trigonal GaSrGeH [P3m1, trigonal]; PBEsol (remark: without LO-TO splitting); highest zone-center phonon frequency: 1135 cm-1
NbTaW2 [Cmm2]; PET-OMat-S (machine-learned potential) (remark: without LO-TO splitting); highest zone-center phonon frequency: 202 cm-1
CdCl2-type CdBr2, (0001) in-plane biaxial strain of +1.2%; rev-vdW-DF2 (remark: without LO-TO splitting); highest zone-center phonon frequency: 154 cm-1
elpasolite BiAgCs2Br6; PBEsol (remark: without LO-TO splitting); highest zone-center phonon frequency: 175 cm-1; vs measured: highest zone-centre phonon 177.3 cm⁻¹ (single crystal, multi-wavelength Raman spectroscopy)
L12 PbPd3; PET-OMAD-S (machine-learned potential) (remark: without LO-TO splitting); highest zone-center phonon frequency: 179 cm-1
vacancy-ordered double perovskite SnRb2Cl6, at p = 1 GPa; PBEsol (remark: without LO-TO splitting); highest zone-center phonon frequency: 310 cm-1; vs measured: SnRb2Cl6 (Fm-3m): highest zone-centre phonon 318 cm⁻¹ (at room temperature, by Raman spectroscopy, on small crystals)
rock-salt NaCl, (001)-plane biaxial strain: +1.5%, cell clamped out of plane; optB88-vdW (remark: without LO-TO splitting); highest zone-center phonon frequency: 180 cm-1; vs measured: NaCl (Fm-3m): highest zone-centre phonon 164 cm⁻¹ (film, far-infrared transmission)
orthorhombic SiGe [Imm2, orthorhombic]; PET-OMAD-S (machine-learned potential) (remark: without LO-TO splitting); highest zone-center phonon frequency: 445 cm-1; vs measured: Si0.5Ge0.5 (diamond-type random alloy, Fd-3m): highest zone-centre phonon 490 cm⁻¹ (film, 300 K, Raman scattering)
tetragonal AlCuAgNb [P4mm, tetragonal]; PBEsol (remark: without LO-TO splitting); highest zone-center phonon frequency: 327 cm-1
rock-salt NaBr [Fm-3m, cubic]; PBE (remark: without LO-TO splitting); highest zone-center phonon frequency: 123 cm-1; vs measured: NaBr (Fm-3m): highest zone-centre phonon 135 cm⁻¹ (film, far-infrared transmission)
rock-salt CaS; PBEsol (remark: without LO-TO splitting); highest zone-center phonon frequency: 231 cm-1; vs measured: highest zone-centre phonon 232 cm⁻¹ (infrared spectroscopy)
wurtzite AlSb; PBEsol (remark: without LO-TO splitting); highest zone-center phonon frequency: 319 cm-1; vs measured: AlSb (F-43m): highest zone-centre phonon 319 cm⁻¹ (infrared reststrahlen reflectivity)
trigonal In3Pd2 [P-3m1, trigonal]; PBEsol (remark: without LO-TO splitting); highest zone-center phonon frequency: 181 cm-1
rock-salt HfC [Fm-3m, cubic], at p = 4 GPa; PBE (remark: without LO-TO splitting); highest zone-center phonon frequency: 440 cm-1
Sr2Pb [Pnma]; PBEsol (remark: without LO-TO splitting); highest zone-center phonon frequency: 132 cm-1
Cu3Au-type Cu3Pt, (111) in-plane biaxial strain of +1.5%; SevenNet-l3i5 (machine-learned potential) (remark: without LO-TO splitting); highest zone-center phonon frequency: 218 cm-1